Computed values

According to r2SCAN+rVV10, Zr3Se4Te2 in P-3m1 has an average DOS within approximately ±0.2 eV of the Fermi level of 0.147 states/eV per atom.
According to r2SCAN+D3(BJ), Cd2MgCl6 in C2/m has an electron band mass of 0.43 m0.
At the SevenNet-l3i5 (machine-learned potential) level, Ti3TaHf2N6 in R32 shows a C44 of 100.5 GPa, a polycrystalline Poisson's ratio ν (Hill average) of 0.312, a longitudinal wave speed c_L in a polycrystal of 6.836 km/s, a transverse acoustic velocity v_T in polycrystalline form of 3.572 km/s and a Debye temperature from elastic constants of 543.7 K.
According to GGA-PBEsol, CdMgS2 in P3m1 has a lowest zone-centre optic mode frequency (negative when imaginary) of 60.50 cm-1.
According to r²SCAN, Fe2LaSi2 in I4/mmm (remark: without LO-TO splitting) has a highest optical phonon frequency at Γ of 428 cm-1.
According to r2SCAN+rVV10, SnInAu in Ima2 has a volume per atom of 22.4 Å³ per atom.
At the r²SCAN level, BiAlO4 in Cmmm (remark: without LO-TO splitting) shows a highest optical phonon frequency at Γ of 721 cm-1.
At the HSE level, RuPt5 in Cmmm shows a ΔE_f of 0.03 eV per atom.
At the PBEsol+D3(BJ) level, Mg2Cd2SSe3 in P3m1 (remark: doubtful: it includes the strain energy of another functional's geometry) shows a ΔE_f of -0.86 eV per atom.
At the AM05 level, SnNiGe in F-43m (remark: doubtful) shows an average DOS within approximately ±0.4 eV of the Fermi level of 0.358 states/eV per atom.
At the GGA-PBEsol level, Pb2Rb2S3 in C2/m shows a transverse acoustic velocity v_T in polycrystalline form of 1.199 km/s and a Debye temperature from elastic constants of 123.6 K.
At the r²SCAN level, In2S in Cmcm shows a density of 5.863 g/cc, an avg. NN distance r_NN of 2.761 angstrom, a unit-cell edge length a of 3.948 angstrom, a unit-cell edge length b of 12.63 angstrom, a unit-cell parameter c of 5.948 angstrom and a mean distance between the sulfur site and the 6 closest atoms of 2.844 angstrom. Experiment gives In2S (phase not stated) a density of 5.87 g/cm³.
At the vdW-DF-cx level, Sr2TeI2 in P-3m1 shows a bulk modulus B of 17 GPa.
According to GGA-PBEsol, Mg2CaN2 in P-3m1 has a volume per atom of 13.0 Å³ per atom.
At the GGA-PBEsol level, Zn3AgRh2 in Cmmm (remark: without LO-TO splitting) shows a highest optical phonon frequency at Γ of 232 cm-1.
At the HSE level, Cu3In2AlO6 in C2/m shows a calculated band-gap energy of 2.12 eV.
At the GGA-PBEsol level, Mo3RuC2N2 in P-3m1 shows a C33 of 851.2 GPa, a C44 of 253.2 GPa, a polycrystalline Poisson's ratio ν (Hill average) of 0.236, a longitudinal wave speed c_L in a polycrystal of 8.672 km/s, a transverse acoustic velocity v_T in polycrystalline form of 5.100 km/s and a Debye temperature from elastic constants of 785.4 K.
At the HSE level, NbTa2B4 in Immm (on the lattice of Ta2VB4) shows an average DOS within approximately ±0.2 eV of the Fermi level of 0.218 states/eV per atom.
According to PET-OMat-S (machine-learned potential), La2Zn2GeSn in P-6m2 has a bulk modulus B of 63 GPa.
At the GGA-PBEsol level, AuYS2 in C2/m shows a volume per atom of 26.0 Å³ per atom.
According to sX-LDA, Al2AuAgO4 in P-6m2 (at 5 GPa) has a calculated band-gap energy of 1.64 eV.
At the r2SCAN+rVV10 level, IrLu2MgO6 in R-3 (on the lattice of MgLu2CoO6) shows an average DOS within approximately ±0.2 eV of the Fermi level of 0.397 states/eV per atom, a spin polarization near E_F of -87.96 % and a largest single-site spin moment (m_max) of 0.489 Bohr magnetons.
According to MACE-MPA-0 (machine-learned potential), Zn3HgSSe3 in P3m1 has a bulk modulus B of 53 GPa.
At the GGA-PBEsol level, Zn2TeSe in Cm (+0.8% biaxial strain in the (001) plane) shows a lattice strain Δd/d_0 of the (001) planes of -0.790 %.
At the MACE-MPA-0 (machine-learned potential) level, PtCo3Ca2 in R-3m shows a ΔE_f of -0.20 eV per atom.
According to DSH+SOC, MoLuO4Cl in P-1 (+2% biaxial strain in the (001) plane) has a calculated band-gap energy of 5.27 eV.
According to DFT-LDA, CdSn3S4 in P4/mmm (on the lattice of CdSn3Se4) (remark: without LO-TO splitting) has a highest optical phonon frequency at Γ of 211 cm-1.
At the DFT-LDA level, GaIr3Sc2 in R-3m shows an average DOS within approximately ±0.2 eV of the Fermi level of 0.640 states/eV per atom.
According to rSCAN, half-Heusler BiRhHf has a harmonic mean of the directional hole effective masses of 0.243 m0.
At the BEEF-vdW level, δ′-NbN in P63/mmc shows a volume per atom of 10.8 Å³ per atom. As measured, NbN (P63/mmc) has a volume of 10.55 Å³/atom (diffraction).
At the AM05 level, VCrPt4 in Pmmm shows a magnetic moment per atom of 0.23 Bohr magnetons per atom.
According to r²SCAN, Co3ZrB in Pm-3m (on the lattice of ZrRh3B) has a calculated band-gap energy of 0.00 eV.